Calculated properties

AcF₂OTl (P4/nmm)
functional: vdW-DF-cx
calculated density: 8.28 g cm⁻³
energy relative to competing phases: 52 meV/atom

Si-polar 3C-SiC(111) surface with a mixed 2:1 Br/Cl termination
functional: VASP (PBE)
grafting energy (ΔE_graft): 0.182 eV per site
E_vac − E_VBM: 6.33 eV
electron affinity energy: 4.98 eV

aluminum-doped GeO₂ containing 40 mol% SnO₂, with a dopant concentration of 10^18.3 cm⁻³, after growth in 10^−0.5 bar of hydrogen at 700 °C and anion share 0.9
functional: VASP (PBEsol with hybrid band edges)
remark: hydrogen from H2 or its compound with the anion, whichever gives it the lower chemical potential
acceptor ionization energy: 0.597 eV

KPtSb(0001) surface (P6₃/mmc)
functional: PBE
work function Φ: 1.84 eV

CoFeTi (Imma)
functional: r2SCAN
largest atom-resolved magnetic moment: 2.56 μB
magnetization: 0.81 T
modulus of the electron spin polarization P(E_F): 40 %

Pt/Ir(111) under +2% strain at 110 °C
functional: RPBE
d-band centre (ε_d): -2.50 eV
min. ΔE_ex with the 2nd layer: 0.64 eV

H|Ge2|F at +0.8% strain with 6×10¹² holes per cm²
functional: our DFT code (LDA, rigid bands)
Stark-induced change in the band gap: -36 meV

ZnTe doped to 10^19 cm⁻³ with phosphorus and grown at 1000 °C with the anion chemical potential a fraction 0.3 of the way from the anion-poor to the anion-rich limit
functional: HSE (33% exact exchange) defect and phase energies in mass action
remark: in holes, at the solubility limit
log10 of the maximum achievable doping in cm⁻³: 19.55

Li₂Se₃Sn (Cc)
functional: r2SCAN+rVV10
calculated density: 4.05 g cm⁻³
energy relative to competing phases: -7 meV/atom
cohesive energy: 3.42 eV atom⁻¹
experiment: Li2Se3Sn (monoclinic): density 4.078 g/cm³ (single crystal, calculated from X-ray cell)

GeCl₃(NR₂) with R = CC(F)(F)F at 100 °C
functional: PySCF (B3LYP, small basis)
TS energy on the oxide surface: 0.70 eV
reaction energy E_rxn on the oxide substrate: -0.44 eV
log₁₀(selectivity for oxide): -4.63

RbLuS2 (R-3m)
functional: HSE06
computed electronic band gap: 3.22 eV
experiment: RbLuS2 (R-3m): band gap 4.0 eV (doped, band edge in photoluminescence excitation)

B₂NaNbO₆ (P2₁)
functional: r2SCAN
calculated density: 3.07 g cm⁻³
cohesive energy: 6.34 eV atom⁻¹